When Be1 Mg3 S2 Se2 [R3m, rhombohedral] is calculated with GW (G₀W₀@r²SCAN), the calculated smallest direct gap is 4.554 eV.

When I5 Tl1 Zn2 [C2, monoclinic] is calculated with HSE06 hybrid DFT, the calculated smallest direct gap is 4.139 eV.

We ran DFT (PBEsol) on Al1 Hg2 Li1 Se4 [I-4, tetragonal] and found that its calculated smallest direct gap is 0.949 eV.

When Mg4 O8 Si1 Sn1 [P3m1, trigonal] is calculated with HSE06 hybrid DFT, the calculated smallest direct gap is 4.836 eV.

We ran HSE06 hybrid DFT on O3 Sc1 Y1 [Pnma, orthorhombic] (uniaxial [001] strain of -2%) and found that its calculated smallest direct gap is 6.419 eV and its median energy of the optical transitions is 10.34 eV.

We ran HSE06+D3(BJ) on Cl2 F3 I1 Si1 [Cmce, orthorhombic] (under an applied pressure of 0.5 GPa) and found that its calculated smallest direct gap is 3.788 eV and its hole mass (harmonic mean over directions) is 1.232 m_e.

When SbGaO2Se [P4mm] (+1.5% biaxial strain in the (001) plane, other dimensions held) is calculated with r²SCAN0, the calculated smallest direct gap is 3.366 eV and the median energy of the optical transitions is 6.557 eV.

When N2 S1 Ti2 [Cmc2_1, orthorhombic] (uniaxial [001] strain of +2%) is calculated with HSE06 hybrid DFT, the calculated smallest direct gap is 2.276 eV.

When CoBr3 [C2/m] is calculated with RS-DDH, the calculated smallest direct gap is 2.369 eV.

When Hf4 S9 Se1 Zr1 [P3m1, trigonal] is calculated with HSE03, the calculated smallest direct gap is 1.671 eV.

Experimentally, InSe (P63/mmc) has a band gap of 1.34 eV (as the energy of the lowest free exciton, at 17 K, by optical absorption, on a single crystal). When β-InSe [P6_3/mmc, hexagonal] (initial space group P63/mmc) is calculated with DD-r²SCANH, the calculated smallest direct gap is 1.551 eV.

When Na2 O4 U1 [Pbam, orthorhombic] is calculated with DD-RSH-CAM, the calculated smallest direct gap is 6.050 eV.